formula & space group & case & functional & remark & result & experiment \\
\hline
LiRhAl2 & Fm-3m, No. 225 & (110) surface plane & r²SCAN & - & work function 4.2 eV & - \\
Sc2Te & Pnma, No. 62 & - & r²SCAN+rVV10 & - & formation energy -0.9 eV/atom & - \\
ordered ZnTe0.25S0.75 & P-43m, No. 215 & - & HSE06 & - & theoretical band gap 2.3 eV & - \\
Ag7Cd16InGa8S32 & Cm & - & r²SCANh & - & formation energy -0.7 eV/atom & - \\
Bi12Ta3WO28 & P1, No. 1 & - & r²SCAN & - & largest atomic moment 0.34 μB; magnetisation 0.00 T; lead of parallel spins over the best other order -2 meV per magnetic atom & - \\
Hf4PdAg & P4/mmm, No. 123 & - & r²SCAN & - & density 12.93 g/cm³; energy above competing phases 2 meV/atom; cohesive energy 5.71 eV/atom; states at Fermi level 0.60 per eV per atom & - \\
La2MgGeO6 & P21/c, No. 14 & (010) surface plane & r²SCAN & - & surface energy 1.4 J/m2 & - \\
Hf2Si & I4/mcm & (103) surface & LDA & - & surface energy 2.7 J/m2 & - \\
AgCd3 & P-6m2, No. 187 & - & r²SCAN & - & shear modulus 26 GPa; Young's modulus 69 GPa & - \\
Ru2Ir & Cmcm & (130) surface & r²SCAN+rVV10 & - & surface energy 3.6 J/m2 & - \\
monoclinic LiVO3 & C2/c & (110) surface & r²SCAN+rVV10 & about 0.8 eV less on a face of like energy & semilocal electron affinity 5.55 eV; semilocal ionisation energy 8.97 eV & - \\
YAg2Al3 & P6/mmm & - & r²SCAN & - & bulk modulus 99 GPa & - \\
K2HoMoO4(PO4) & Ibca, No. 73 & - & r²SCAN & - & formation energy -2.8 eV/atom & - \\
Hf4O & Cmce, No. 64 & (011) surface plane & r²SCAN & - & surface energy 2.2 J/m2 & - \\
wurtzite-derived Mg2PN3 & - & - & HSE06 & - & theoretical band gap 5.1 eV & band gap 5.3 eV (powder, N K-edge X-ray emission and absorption spectroscopy) \\
YPd2Si2 & I4/mmm, No. 139 & (101) surface plane & r²SCAN & - & work function 3.4 eV & - \\
CaNiIn4 & Pmma, No. 51 & (001) surface plane & r²SCAN & on (001), N next to Ca, H to Ca and In & barrier to splitting gaseous NH3 in r2SCAN 0.31 eV; barrier to splitting adsorbed NH3 in r2SCAN 1.23 eV; transition-state energy for splitting NH3 in r2SCAN 0.311 eV & - \\
Hf2Ni6Pt & C2/m, No. 12 & (26-1) surface plane, no spin & r²SCAN & - & work function 4.2 eV & - \\
α-NaFeO2-type SrHfN2 & R-3m & neutral N vacancy, N-rich & r²SCAN & - & formation energy 2.6 eV & - \\
ScTe & P63/mmc & (10-10) surface & r²SCAN+rVV10 & - & surface energy 0.7 J/m2 & - \\
Sr3Bi2Se6 & R-3m & neutral Se vacancy, Se-rich & HSE06+D3 & - & formation energy 2.5 eV & - \\
Nb3Rh & Pm-3n & - & r²SCAN+rVV10 & - & shear modulus 97 GPa; Young's modulus 253 GPa & - \\
double perovskite Ba2YbTaO6 & - & - & r²SCAN+rVV10 & - & theoretical band gap 0.9 eV & - \\
SrMg2Cl6 & P-31m, No. 162 & - & HSE06 & - & theoretical band gap 6.9 eV & - \\
Sc2In4O9 & P-3c1, No. 165 & - & r²SCAN+U & - & volume 12 Å³/atom & - \\
Ta4CoBe & P4/mcc & (110) surface, no spin & r²SCAN & - & surface energy 2.9 J/m2 & - \\
Li2CaSnO4 & I-42m, No. 121 & - & r²SCAN & - & shear modulus 29 GPa; Young's modulus 77 GPa & - \\
CaCu3Sn4O12 & Im-3, No. 204 & - & r²SCAN+U & - & largest atomic moment 0.70 μB; magnetisation 0.16 T; lead of parallel spins over the best other order 1 meV per magnetic atom & - \\
Hf2ReGa & P4/mmm, No. 123 & - & r²SCAN & - & density 14.33 g/cm³; energy above competing phases -4 meV/atom; cohesive energy 6.30 eV/atom; states at Fermi level 0.18 per eV per atom & - \\
KSbP2Se6 & P21, No. 4 & - & r²SCAN+rVV10 & - & density 4.21 g/cm³; energy above competing phases -26 meV/atom; cohesive energy 3.15 eV/atom & - \\
Sc2TiO5 & Cmc21, No. 36 & - & r²SCAN & - & shear modulus 71 GPa; Young's modulus 188 GPa & - \\
orthorhombic Sm(CO3)(OH) & P212121, No. 19 & - & r²SCAN & 4f moments left out & net magnetic moment 0.0 μB/atom & - \\